First-principles data

ScNbCo2Bi2 (Pmn21) was studied in r2SCAN, where its calculated bandgap energy equals 0.86 eV.
tetragonal ZnCoGe (P4₂/mmc) was studied in r2SCAN, where its calculated bandgap energy equals 0.00 eV.
triclinic C₁₆H₂₀Cu₂MgN₂O₂₂ (P1̄) was studied in HSE06, where its calculated bandgap energy equals 3.60 eV.
Within r2SCAN, monoclinic PuBi₂PmO₈ (C2/m) (remark: 4f levels left out) is found to have a calculated bandgap energy of 1.22 eV.
Within r2SCAN, orthorhombic RhV (Cmmm) is found to have a calculated bandgap energy of 0.00 eV.
Y2PtAg (Amm2) was studied in r2SCAN, where its calculated bandgap energy equals 0.00 eV.
SrYAgSn (F-43m) was studied in HSE06, where its calculated bandgap energy equals 0.00 eV.
monoclinic ReTl₂F₇ (C2/c) was studied in r2SCAN, where its calculated bandgap energy equals 1.98 eV.
monoclinic Ni₈Si₂Sb (C2/m) was studied in r2SCAN, where its calculated bandgap energy equals 0.00 eV.
hexagonal Cu₂Hf (P6/mmm) was studied in r2SCAN, where its calculated bandgap energy equals 0.00 eV.
monoclinic Bi₂Pd₃Se (C2/c) was studied in HSE06, where its calculated bandgap energy equals 0.00 eV.
Within r²SCAN+U+rVV10, rhombohedral MoLi₂Cl₆ (R3̄) is found to have a calculated bandgap energy of 1.00 eV.
Within HSE06, monoclinic FeZnRb₆O₅ (Cm) is found to have a calculated bandgap energy of 2.23 eV.
Within HSE06, As2Se2Cl (P-1) is found to have a calculated bandgap energy of 2.18 eV.
Within r2SCAN, Pd6Pt2Cu (C2/m) is found to have a calculated bandgap energy of 0.00 eV.
Within r²SCAN+U+rVV10, RbCuAuBr6 (P1) is found to have a calculated bandgap energy of 0.85 eV.
monoclinic Au₂NaF₇ (C2/c) was studied in r2SCAN, where its calculated bandgap energy equals 2.59 eV.
Within r2SCAN, orthorhombic AuMnCr₂N (Pmm2) is found to have a calculated bandgap energy of 0.00 eV.
monoclinic Tl₃CdLi₈ (Cm) was studied in r2SCAN, where its calculated bandgap energy equals 0.00 eV.
Sc2CSe (P63/mmc) was studied in HSE06, where its calculated bandgap energy equals 0.00 eV.
monoclinic Al₇Mg₅O₁₆ (P2/m) was studied in HSE06, where its calculated bandgap energy equals 0.00 eV.
trigonal HfZnN₂ (P3m1) was studied in HSE06, where its calculated bandgap energy equals 3.36 eV.
Within HSE06, K5ZnO2Te (P4/mmm) is found to have a calculated bandgap energy of 0.00 eV.
Within HSE06, CuMoTeO6 (P-421m) is found to have a calculated bandgap energy of 2.82 eV.
Within r²SCAN+rVV10, tetragonal AuGeSb₂ (I4̄2d) is found to have a calculated bandgap energy of 0.00 eV.
Within r2SCAN, orthorhombic Ga₃Pd₄La₂ (Cmce) is found to have a calculated bandgap energy of 0.00 eV.
Within HSE06, monoclinic ZrMgNa₂Se₄ (P2/m) is found to have a calculated bandgap energy of 1.47 eV.
Within HSE06, orthorhombic Nb₃O₇F (Pnma) is found to have a calculated bandgap energy of 3.82 eV. As measured, Nb3O7F (Cmmm) has a band gap of 3.39 eV (powder, UV-Vis diffuse reflectance).
Within HSE06, cubic ScKCs₂Br₆ (Fm3̄m) is found to have a calculated bandgap energy of 4.70 eV.
Within HSE06, monoclinic Np₂PaS₃ (C2/m) is found to have a calculated bandgap energy of 0.00 eV.
Within r2SCAN, cubic Zn₆MgSr₁₂ (Im3̄) is found to have a calculated bandgap energy of 0.00 eV.
K3NaHf2Se6 (C2/m) was studied in HSE06, where its calculated bandgap energy equals 2.59 eV.